Computed values

Task: estimate the LDA+SOC result for the (110) face of VMnCoSi in F-43m (4.0 Å thick film).
Answer: magnetic moment per atom 0.04 μB per atom

Task: estimate the TASK result for a sheet of FeMoO4Cl in P4/nmm (2 layers) (remark: not the ground state).
Answer: magnetic moment per atom 0.71 μB per atom

Task: estimate the optB88-vdW result for a freestanding sheet of AgP2VS6 in P2/c (1 ML) (remark: not the ground state).
Answer: magnetic moment per atom 0.20 μB per atom

Q: What does SOGGA give for a (110) slab of barium vanadium sulfide (roughly 11 Å in thickness, outermost S sites occupied by Te)?
A: The magnetic moment per atom is 0.09 μB per atom.

Q: What does HISS give for copper germanate in P2_1/c?
A: The magnetic moment per atom is 0.20 μB per atom.

Q: What does DFT (PBEsol) give for the (001) face of alpha-TeVO4 in P2_1/c (18.1 Å thick film)?
A: The magnetic moment per atom is 0.17 μB per atom.

Task: estimate the vdW-DF2 result for NbCr2Se6 in C2/m.
Answer: magnetic moment per atom 0.57 μB per atom

Task: estimate the DFT (PBEsol) result for the (11-20) face of Co2Ni7 in P-31m (6.4 Å thick film).
Answer: magnetic moment per atom 0.91 μB per atom

Q: What does DFT (PBEsol) give for the (11-20) face of SmPdP in P6_3/mmc (6.2 Å thick film)?
A: The magnetic moment per atom is 1.76 μB per atom.

Q: What does DFT (PBEsol) give for the (10-10) surface of Zr2VCo3 in P63/mmc (4.3 Å film)?
A: The magnetic moment per atom is 0.22 μB per atom.

Task: estimate the r2SCAN meta-GGA result for Fe5SbAs3 in Imm2.
Answer: magnetic moment per atom 1.43 μB per atom

Q: What does r2SCAN meta-GGA give for MnSb2O6 in P-31m?
A: The magnetic moment per atom is 0.56 μB per atom.
Measurements on MnSb2O6 (P-31m) find a saturation moment per atom of 0.5444 μB (powder, in a saturating field, 2.4 K, pulsed-field magnetisation up to 25 T).

Q: What does TM give for a (11-20) slab of RbMgCrBr6 (thickness: approx. 10 Å)?
A: The magnetic moment per atom is 0.33 μB per atom.

Task: estimate the rVV10 result for a sheet of MnS5F in P1 (1 layer).
Answer: magnetic moment per atom 0.50 μB per atom

Task: estimate the r2SCAN+D3(BJ) result for Hf2VS4Te2 in C2/m.
Answer: magnetic moment per atom 0.17 μB per atom

Q: What does r2SCAN-L give for TiPtAg in P2/m?
A: The magnetic moment per atom is 0.34 μB per atom.